Calculated properties

formula, symmetry, system, theory, remark, result, experimental value
Y5Ge2O12, No. 12, -1.2% uniaxial strain along [100], r²SCAN, -, "density of electronic states g(E) within roughly 0.4 eV on either side of the Fermi level 0.658 states/eV per atom; strain energy 1.349 meV/atom; σ (uniaxial, tension positive) -2.579 GPa", -
Fe2Ni12AlGa intermetallic, No. 139, -, PBEsol, -, density of electronic states g(E) within roughly 0.4 eV on either side of the Fermi level 0.796 states/eV per atom; spin polarization near the Fermi level -34.31 %; maximum spin magnetic moment on a single atom 2.828 μB, -
Fe8GaGe2, Immm, -, r²SCAN, -, density of electronic states g(E) within roughly 0.4 eV on either side of the Fermi level 0.500 states/eV per atom; spin polarization near the Fermi level -22.95 %; maximum spin magnetic moment on a single atom 2.661 μB, -
Ti2Ru2CoCuAl2, No. 115, P-4m2 order with 67% unlike pairs, HSE06, -, density of electronic states g(E) within roughly 0.4 eV on either side of the Fermi level 0.244 states/eV per atom, -
ZrTi3V8N4, I4mm, -, LDA, -, density of electronic states g(E) within roughly 0.4 eV on either side of the Fermi level 0.840 states/eV per atom, -
VMoB3 (vanadium molybdenum boride), No. 38, Amm2 order with 39% unlike pairs, r²SCAN, -, density of electronic states g(E) within roughly 0.4 eV on either side of the Fermi level 0.371 states/eV per atom; ΔE relative to the C2/m configuration 21.89 meV/atom, -
MoCoGe (molybdenum cobalt germanide), No. 62, at 2 GPa, PBEsol, -, density of electronic states g(E) within roughly 0.4 eV on either side of the Fermi level 0.924 states/eV per atom, -
CoNiCu3 intermetallic, No. 8, +3.6% shear strain between [001] and [010], PBEsol, -, density of electronic states g(E) within roughly 0.4 eV on either side of the Fermi level 0.704 states/eV per atom; spin polarization near the Fermi level -47.71 %; maximum spin magnetic moment on a single atom 1.639 μB; strain energy 5.140 meV/atom; shear stress σ_s 4.167 GPa, -
ordered Ta0.5Nb0.5C, No. 10, P2/m order, LDA, -, density of electronic states g(E) within roughly 0.4 eV on either side of the Fermi level 0.342 states/eV per atom, -
CoPt4Ge3 (cobalt platinum germanide), No. 139, -, SOGGA, -, density of electronic states g(E) within roughly 0.4 eV on either side of the Fermi level 0.665 states/eV per atom; maximum spin magnetic moment on a single atom 1.470 μB, -
MnAl6, Cmcm, -, r2SCAN+rVV10, -, density of electronic states g(E) within roughly 0.4 eV on either side of the Fermi level 0.314 states/eV per atom, -
ZrRuSi4C6, No. 25, -, PBEsol, -, density of electronic states g(E) within roughly 0.4 eV on either side of the Fermi level 0.248 states/eV per atom, -
cuprous ferrite, No. 12, -, PBEsol, -, density of electronic states g(E) within roughly 0.4 eV on either side of the Fermi level 0.666 states/eV per atom; maximum spin magnetic moment on a single atom 3.474 μB, "ordered moment = 4.17 μB (for Fe, 4 K, neutron powder diffraction)"
TaNi2Al2Ge, I4/mmm, -, HISS+SOC, -, density of electronic states g(E) within roughly 0.4 eV on either side of the Fermi level 0.185 states/eV per atom, -
NbW3S3Se5, P3m1, "+2% biaxial strain in the (0001) plane, other dimensions held", rev-vdW-DF2, -, density of electronic states g(E) within roughly 0.4 eV on either side of the Fermi level 0.259 states/eV per atom; strain energy 10.94 meV/atom; average in-plane stress (σ_xx + σ_yy)/2 (tensile > 0) 4.445 GPa, -
Sr3In2O4Te2, R-3m, -, HSE12, -, density of electronic states g(E) within roughly 0.4 eV on either side of the Fermi level 0.189 states/eV per atom, -
Ni7PdIn4 intermetallic, No. 187, -, r²SCAN, -, density of electronic states g(E) within roughly 0.4 eV on either side of the Fermi level 0.784 states/eV per atom, -
TaHf7N4, P3m1, -1.6% biaxial strain in the (0001) plane, mBEEF, -, density of electronic states g(E) within roughly 0.4 eV on either side of the Fermi level 0.536 states/eV per atom, -
TiCr2VC2 (titanium chromium vanadium carbide), No. 194, -, OFR2, doubtful, density of electronic states g(E) within roughly 0.4 eV on either side of the Fermi level 0.701 states/eV per atom; maximum spin magnetic moment on a single atom 1.171 μB, -
SrFeAl2 intermetallic, No. 11, -, r2SCAN+rVV10, -, density of electronic states g(E) within roughly 0.4 eV on either side of the Fermi level 0.710 states/eV per atom; maximum spin magnetic moment on a single atom 2.467 μB, -
NbW3Se7Te, No. 156, -, HSE06+D3(BJ), -, density of electronic states g(E) within roughly 0.4 eV on either side of the Fermi level 0.211 states/eV per atom, -
lanthanum hexaboride, No. 221, -, HSE06, -, density of electronic states g(E) within roughly 0.4 eV on either side of the Fermi level 0.112 states/eV per atom, -
Ge3Sn8C, No. 156, -3% biaxial strain in the (0001) plane, PBEsol, -, density of electronic states g(E) within roughly 0.4 eV on either side of the Fermi level 0.218 states/eV per atom; strain energy 16.81 meV/atom; average in-plane stress (σ_xx + σ_yy)/2 (tensile > 0) -3.074 GPa, -
Ti6ZnSn intermetallic, No. 123, -1% uniaxial strain along [001], PBEsol, -, "density of electronic states g(E) within roughly 0.4 eV on either side of the Fermi level 1.287 states/eV per atom; strain energy 0.535 meV/atom; σ (uniaxial, tension positive) -0.733 GPa", -